{"formula": "Ti₄CrGe₃", "sg": "I4/mcm", "xc": "HSE12s", "calculated energy band gap [eV]": 0.00}
{"formula": "Ta₅Sb", "sg": "P2/m", "xc": "HISS", "calculated energy band gap [eV]": 0.00}
{"formula": "Ba₂AuSe", "sg": "Cmcm", "xc": "HSE06 hybrid DFT", "calculated energy band gap [eV]": 0.00}
{"formula": "ScAlTaNbO₈", "sg": "Cm", "xc": "GW (G0W0 from PBEsol)", "calculated energy band gap [eV]": 5.32}
{"formula": "WPt4Cu3", "sg": "I4/mmm", "case": "(100) surface, 9.7 Å film", "xc": "HSE06 hybrid DFT", "calculated energy band gap [eV]": 0.00}
{"formula": "VSn", "sg": "P6/mmm", "xc": "HISS", "calculated energy band gap [eV]": 0.00}
{"formula": "TiMoAl2", "sg": "Imm2", "case": "(010) surface, 10.5 Å film", "xc": "mBEEF", "calculated energy band gap [eV]": 0.00}
{"formula": "Au₂Cu₃", "sg": "R3̄m", "xc": "OFR2", "calculated energy band gap [eV]": 0.00}
{"formula": "HgSiO₃", "sg": "R3̄c", "xc": "M08-HX", "calculated energy band gap [eV]": 6.15}
{"formula": "YbCdSn", "sg": "P6̄2m", "experiment": "band gap = 0 eV (a metal, no gap)", "xc": "HSE03", "calculated energy band gap [eV]": 0.00}
{"formula": "copper germanide", "sg": "Pm3̄m", "xc": "vdW-DF3-opt2", "calculated energy band gap [eV]": 0.00}
{"formula": "Zr₆CN₄O", "sg": "C2", "xc": "DFT (PBEsol)", "calculated energy band gap [eV]": 0.00}